In the lab, PtTe (R-3m) shows a highest zone-centre phonon of 185.1 cm⁻¹ (film, Raman).
Q: What does PBEsol give for PtTe (P-6m2) (remark: without LO-TO splitting)?
A: The top optical phonon is 68 cm⁻¹.